Simulation summary

DD-RSH-CAM predicts that LiSrP (space group P-6m2) has a theoretical bandgap energy of 1.65 eV.
hybrid DFT (HSE06) gives AuLiCuPSe4 (space group I-4) (+1% uniaxial deformation along [001]) a theoretical bandgap energy of 1.42 eV.
hybrid DFT (HSE06) gives Sn2Si3C3 (space group Pm) ((100) biaxial strain, ε_∥ = +1%, ε_⊥ = 0) a theoretical bandgap energy of 0.00 eV.
MS2 gives BaAg2Al (space group R-3m) (in the BaCu2Al lattice) a theoretical bandgap energy of 0.00 eV.
WC predicts that LuInSe2 (space group R3m) has a theoretical bandgap energy of 0.40 eV.
B1WC gives Al2PBi (space group I-42d) a theoretical bandgap energy of 1.58 eV.
DFT (LDA) gives Sr2ScBiO6 (space group R-3) a theoretical bandgap energy of 2.20 eV.
hybrid DFT (HSE06) gives cubic LuH2 (under +3% shear between [001] and [110]) a theoretical bandgap energy of 0.00 eV. As measured, unstrained LuH2 (cubic fluorite, Fm-3m) has a band gap of 0 eV (metallic, no gap).
hybrid DFT (HSE06) predicts that CoGaS (space group Pmn21) (in the IrGaS lattice) (remark: doubtful) has a theoretical bandgap energy of 0.32 eV.
optB86b-vdW predicts that Zr3Zn (space group Pmmm) has a theoretical bandgap energy of 0.00 eV.
DFT (LDA) predicts that Mg2CdZn3Te6 (space group P3m1) has a theoretical bandgap energy of 0.00 eV.
hybrid DFT (HSE06) predicts that Cd4PbS5 (space group R3m) (on the lattice of Cd4HgS5) has a theoretical bandgap energy of 2.08 eV.
r2SCAN+D3(BJ) gives Hf2ZrS4Se2 (space group P3m1) a theoretical bandgap energy of 0.87 eV.
DD-PBE0 predicts that In2Al3N5 (space group R-3m) (at 7.5 GPa) has a theoretical bandgap energy of 3.75 eV.
DD-r2SCANH predicts that Lu4Si3GeO14 (space group Pm) has a theoretical bandgap energy of 7.91 eV.
hybrid DFT (HSE06) predicts that Y3NiAg2 (space group P4/mmm) has a theoretical bandgap energy of 0.00 eV.
DFT (PBEsol) gives ordered Mg0.5Cd0.25Zn0.25Te (space group Cm) a theoretical bandgap energy of 1.39 eV.
hybrid DFT (HSE06) predicts that Ta2AsP (space group Imm2) has a theoretical bandgap energy of 0.00 eV.
DFT (PBEsol) gives Sn3Se4 (space group C2/m) a theoretical bandgap energy of 0.00 eV.
hybrid DFT (HSE06) gives KCdSbCl6 (space group P312) a theoretical bandgap energy of 4.28 eV.
r2SCAN50 gives LaCN2Br (space group P21/m) (in the LaCN2Cl lattice) a theoretical bandgap energy of 7.41 eV.
HSEsol gives Mg4MoTeO10 (space group Amm2) a theoretical bandgap energy of 3.57 eV.
HSE06+D3(BJ) gives NbS2 (space group R-3m) (at 1.5 GPa) a theoretical bandgap energy of 0.00 eV. Measurements on NbS2 (P63/mmc) at ambient pressure find a band gap of 0 eV (a metal, no gap).
hybrid DFT (HSE06) predicts that Ir (-0.8% uniaxial deformation along [110]) has a theoretical bandgap energy of 0.00 eV. As measured, unstrained Ir (Fm-3m) has a band gap of 0 eV (a metal, no gap).